Calculated properties

Experiment gives BaAu5 (P6/mmm) a band gap of 0 eV (a metal, no gap). When hexagonal BaAu₅ [P6/mmm] is calculated with r2SCAN+rVV10, the computed band gap is 0.0 eV.

When 2H-PbI₂ [P3̄m1] (carriers: electrons) is calculated with PBEsol, with HSE06's band energies, the electron mobility from full matrix elements, along the best axis is 61 cm²/(V s), the electron mobility in the basal plane is 61 cm²/(V s), the electron mobility along c, where the crystal is tetragonal, trigonal or hexagonal is 27 cm²/(V s), the weighted electron mobility, the mobility times the density-of-states mass to the power 3/2 is 14 cm²/(V s), the momentum relaxation time of electrons is 10 fs and the size of the Seebeck coefficient with 10¹⁸ electrons per cm³, by that model is 390 μV/K.

In the lab, YCl3 (C2/m) shows a volume of 31.05 Å³/atom (diffraction). We ran HSE06+D3 on YCl3 [P63/mmc] and found that its volume is 31 Å³ per atom.

In the lab, NaAlSiO4 (nepheline, P63) shows a density of 2.62 g/cm³. We ran r2SCAN+rVV10 on triclinic NaAlSiO₄ [P1] (no spin) and found that its density is 2.46 g/cm³ and its cohesive energy is 5.99 eV/atom.

When tetragonal ScTiN₂ [I4₁/amd] is calculated with HSE06, the magnetic moment is 0.0 μB per atom.

When trigonal Ta₂BBr₂ [P3̄m1] is calculated with r2SCAN+rVV10, the formation energy is -0.9 eV per atom.

We ran r²SCAN on tetragonal Li₂NiNCl [P4/mmm] and found that its density is 2.96 g/cm³, its energy above competing phases is 217 meV/atom and its cohesive energy is 3.57 eV/atom.

We ran r²SCAN on rhombohedral Ca₃Zn₂As₂H₄ [R3̄m] and found that its volume is 17 Å³ per atom.

We ran r²SCAN on Hg2Sb4O5Br4 [P21/c] and found that its volume is 26 Å³ per atom.

We ran r²SCAN on hexagonal Sc₂Be₃P₄ [P6₃mc] and found that its magnetic moment is 0.0 μB per atom.

We ran r2SCAN+D4 on orthorhombic NbOBr₂ [Imm2] and found that its formation energy is -1.8 eV per atom.

When tetragonal Cu₂HgSiTe₄ [P4̄2m] is calculated with r2SCAN with spin-orbit coupling, the inversion energy by r2SCAN (negative if inverted) is 0.00 eV.

We ran r²SCAN on BeB2Se4 [Pc] and found that its volume is 17 Å³ per atom.

When monoclinic YZr₂TaO₈ [P2/c] is calculated with HSE06, the volume is 12 Å³ per atom.

We ran r2SCAN+rVV10 on hexagonal Li₂PdPt [P6̄m2] and found that its highest plasma frequency of any direction is 7.84 eV and its difference between the highest and the lowest plasma frequency is 4.42 eV.

When orthorhombic LuSBr [Pmmn] is calculated with r²SCAN, the highest vibration at Γ, without the longitudinal shift is 325 cm⁻¹, the strongest Raman line between 120 and 400 cm⁻¹ is 232 cm⁻¹, the scattering efficiency of the strongest Raman line between 120 and 400 cm⁻¹ is 152.3 10⁻⁹ per cm and steradian, the scattering efficiency of all the Raman lines between 120 and 400 cm⁻¹, longitudinal ones aside is 296.6 10⁻⁹ per cm and steradian and the share of the strongest Raman line between 120 and 400 cm⁻¹ in the spectrum's area is 27 %.